DFT results

[LAK] EuSe2 (I4/mcm): cell length a = 6.496 Å, c-axis lattice parameter = 7.836 Å; vs observed: a = 6.396, c = 7.859 Å (tetragonal, single crystal, 273 K, single-crystal X-ray diffraction)
[optB88-vdW] paramelaconite (Cu4O3): ΔHf = -0.7 eV/atom
[r²SCANh] B2 CsI: cell length a = 4.617 Å; vs observed: a = 4.568 Å (CsCl structure, 299 K)
[BLYP] orthoferrite SmFeO3 (remark: 4f levels left out): computed minimum vertical gap between the valence and conduction bands = 0.56 eV; vs observed: optical gap 2.06 eV